First-principles data

Within MACE-MPA-0 (machine-learned potential), GeSnC (I41md) is found to have a mean atomic volume of 18.0 A^3/atom. Co6NiPt (P4/mmm) (2:2 superlattice) was studied in HSE12, where its magnetic moment equals 1.55 Bohr magnetons per atom. WV2Re2Al (Imm2) (1:1 superlattice) was studied in HISS+SOC, where its mean atomic volume equals 14.6 A^3/atom. YLuAg2Te4 (P-3m1) (2 + 2 superlattice) was studied in optB88-vdW (remark: doubtful: it includes the strain energy of another functional's geometry), where its formation energy equals -0.90 eV per atom. Within PBEsol, ordered Fe2In0.5Ga0.5 (P-3m1) (1:1 superlattice) is found to have a calculated energy gap of 0.00 eV. Within MS-B86bl, Zn2HfSnO6 (R3) (1:1 superlattice) is found to have an average electron effective mass of 0.29 m0. In the lab, NbTe2 (C2/m) shows a volume of 26.20 Å³/atom (diffraction). NbTe2 (P-6m2) was studied in rVV10, where its mean atomic volume equals 27.8 A^3/atom. HfZrCoNi (Amm2) was studied in optB86b-vdW (remark: doubtful: it includes the strain energy of another functional's geometry), where its formation energy equals -0.47 eV per atom. ordered CuIn0.5Al0.5STe (P1) was studied in r2SCAN, where its average electron effective mass equals 0.15 m0. Within vdW-DF3-opt2, Ti2ON (P-62m) (1 + 1 superlattice) is found to have a calculated energy gap of 0.00 eV. LaScAl4 (F-43m) (1 + 1 superlattice) was studied in PBEsol, where its Debye temperature Θ_D from the average sound velocity equals 403.1 K and its frequency of the highest optical mode at Γ in the computed cell equals 381.6 cm⁻¹. Within rVV10+SOC, YbPdPtPb (P4/mmm) (2:2 superlattice) is found to have a near-Fermi-level density of states (DOS, window half-width ≈ 0.4 eV) of 2.863 states/eV per atom. AgGa3AsPSe2 (Pmm2) (1:1 superlattice) was studied in PBEsol, where its formation energy equals -0.36 eV per atom. B2AsP (P-4m2) (3 + 3 superlattice) was studied in r2SCAN, where its calculated energy gap equals 1.00 eV. HfV3 (P4/nmm) was studied in PBEsol, where its formation energy equals 0.07 eV per atom. Within PET-OMAD-S+D3(BJ) (machine-learned potential), ordered Cs0.5K0.5BaSb (P-3m1) (1:1 superlattice) is found to have a formation energy of -0.86 eV per atom.